{"compound": "Sc2InAlN4", "space_group": "C2/m", "system": "under uniaxial strain of +2.4% in the [100] direction", "method": "PBEsol", "remark": "without LO-TO splitting", "highest phonon wavenumber at q = 0 (without LO–TO splitting) [1/cm]": 642}
{"compound": "cubic perovskite CsCaF3", "method": "PBEsol", "remark": "without LO-TO splitting", "highest phonon wavenumber at q = 0 (without LO–TO splitting) [1/cm]": 367}
{"compound": "HfV3N4", "space_group": "P4/mmm", "method": "SevenNet-l3i5 (machine-learned potential)", "remark": "without LO-TO splitting", "highest phonon wavenumber at q = 0 (without LO–TO splitting) [1/cm]": 634}
{"compound": "zinc-blende BP", "space_group": "F-43m", "method": "r2SCAN", "remark": "without LO-TO splitting", "highest phonon wavenumber at q = 0 (without LO–TO splitting) [1/cm]": 818, "measured": "highest zone-centre phonon 794 cm⁻¹ (zinc blende, 300 K, Raman scattering)"}
{"compound": "LaAlH6", "space_group": "R-3m", "system": "under biaxial strain of +1% in the (0001) plane, other dimensions fixed", "method": "MACE-MPA-0+D3(BJ) (machine-learned potential)", "remark": "without LO-TO splitting", "highest phonon wavenumber at q = 0 (without LO–TO splitting) [1/cm]": 1631}
{"compound": "W4N3", "space_group": "I4/mmm", "method": "SevenNet-0 (machine-learned potential)", "remark": "without LO-TO splitting", "highest phonon wavenumber at q = 0 (without LO–TO splitting) [1/cm]": 457}
{"compound": "CoNiAl2", "space_group": "P4/mmm", "system": "at 12 GPa", "method": "LDA", "remark": "without LO-TO splitting", "highest phonon wavenumber at q = 0 (without LO–TO splitting) [1/cm]": 434}
{"compound": "BaSrSbCl", "space_group": "P4/mmm", "method": "PET-OMat-S (machine-learned potential)", "remark": "without LO-TO splitting", "highest phonon wavenumber at q = 0 (without LO–TO splitting) [1/cm]": 121}
{"compound": "IrCo3GeSi3", "space_group": "Pm", "method": "SevenNet-0 (machine-learned potential)", "remark": "without LO-TO splitting", "highest phonon wavenumber at q = 0 (without LO–TO splitting) [1/cm]": 410}
{"compound": "Ca3AsSb", "space_group": "Pm-3m", "system": "+2.4% uniaxial strain along [110]", "method": "vdW-DF-C09", "remark": "without LO-TO splitting", "highest phonon wavenumber at q = 0 (without LO–TO splitting) [1/cm]": 320}
{"compound": "Ta2V3CN4", "space_group": "Cm", "method": "PET-MAD-S 1.6 (machine-learned potential)", "remark": "without LO-TO splitting", "highest phonon wavenumber at q = 0 (without LO–TO splitting) [1/cm]": 670}
{"compound": "MnFePt6", "space_group": "P4/mmm", "method": "MACE-MPA-0 (machine-learned potential)", "remark": "without LO-TO splitting", "highest phonon wavenumber at q = 0 (without LO–TO splitting) [1/cm]": 210}